DFT results

* α-WO3 (P4/ncc): DFT-r2SCAN volume 13.5 Å³ per atom [observed: volume = 13.74 Å³/atom (diffraction)]
* ZnSe (I-4m2), P substituting for Se, under -1% of biaxial strain in the (001) plane, 1 in 16: DFT-PBE substitution energy 1.79 eV
* Cd2 Mg1 S2 Se1 (Cm), neutral Mg interstitial, under -2.4% of biaxial strain in the (11-20) plane (on the ordered crystal's own axes), 24-atom cell: DFT-PBEsol largest shift of a host atom 1.737 Å
* fcc Co: revPBE net magnetic moment 1.62 μB per atom [observed: saturation moment per atom = 1.7 μB (close-packed cubic)]
* Ge1 N4 Si1 Sn1 (Pm), substitutional C impurity at the N site (site 8 of 8), 12.5% C: DFT-PBE net spin moment of the cell 1 μB, largest spin moment on one atom 0.371 μB
* rock-salt TiN, (001)-oriented surface, 6.3 Å film: DFT-PBE (remark: doubtful: it includes the strain energy of another functional's geometry) surface energy 1.27 J/m²
* PdPt3 (Pm-3m): PET-OMat-S (machine-learned potential) formation energy -0.04 eV per atom
* ordered Ga0.5Al0.5Sb (P-4m2), neutral Sb-on-Al antisite, 32-atom cell: DFT-PBEsol computed gap between filled and empty levels 0.000 eV
* Heusler LuCu2In (Fm-3m): DFT-PBEsol volume 16.8 Å³ per atom [observed: volume = 17.24 Å³/atom (diffraction)]
* Al3 O6 V1 (R3), substitutional Cd impurity at the vanadium site, 1 in 4: vdW-DF-C09 computed widest gap near the Fermi level 1.863 eV, computed gap between filled and empty levels 0.000 eV
* C1 Hf1 N1 Nb1 (R3m), (11-20)-oriented surface, 8.0 Å film: DFT-PBEsol (remark: doubtful: it includes the strain energy of another functional's geometry) surface energy 3.31 J/m²
* Ag (Fm-3m): RPBE volume 19.0 Å³ per atom [observed: volume = 17.06 Å³/atom (diffraction)]
* In2 P3 Tl1 (P3m1), (11-20)-oriented surface, 8.4 Å film: HSEsol computed band gap 1.57 eV
* N6 Sc5 Y1 (P-3m1), neutral N vacancy (site 2 of 3), 36-atom cell: DFT-r2SCAN mean outward shift of the defect site's first shell of neighbours 0.106 Å, largest shift of a host atom 0.107 Å
* Al1 Ga1 In1 P3 (Imm2), (010)-oriented surface, 4.0 Å film: DFT-r2SCAN electron affinity 3.75 eV
* ordered In0.6Ga0.4Te0.6Se0.4 (C2/m): MACE-MPA-0 (machine-learned potential) formation energy -0.34 eV per atom
* ordered MoS1.5Se0.5 (Cm), isolated sheet, 1 layer: DFT (LDA) (remark: doubtful) ionization potential 6.25 eV
* L12 Pd3Au: DFT-PBE (remark: doubtful) mean Fermi velocity 2.577 10⁵ m/s
* Cd3 S2 Se1 (P3m1), neutral S vacancy (site 1 of 4), 36-atom cell, from the pure elements: DFT-PBEsol formation energy 2.73 eV
* WMoS4 (Cm): r2SCAN+D3(BJ) (remark: doubtful) mean electron effective mass 0.63 electron masses
* Hf1 S4 Se2 Sn2 (P3m1), neutral Se-on-Sn antisite (next to 3 S and 3 Se), 36-atom cell: PBE+D3(BJ) computed widest gap near the Fermi level 0.631 eV, computed gap between filled and empty levels 0.631 eV
* Cd1 O2 Pd1 (Pmna), (110)-oriented surface, 5.3 Å film: DFT-PBE surface energy 0.91 J/m²
* β-CoAl, (110)-oriented surface, 12.0 Å film: revPBE density of states within about 0.2 eV of the Fermi level 0.501 states/eV per atom
* Ge6 Hf1 Ta2 (C222), (001)-oriented surface, 13.7 Å film: DFT-PBEsol density of states within about 0.2 eV of the Fermi level 0.557 states/eV per atom